We ran r2SCAN+D4 on paraelectric CsH2PO4 and found that its V/N is 14.2 Å3/atom. Experiment gives it a volume of 14.67 Å³/atom (diffraction).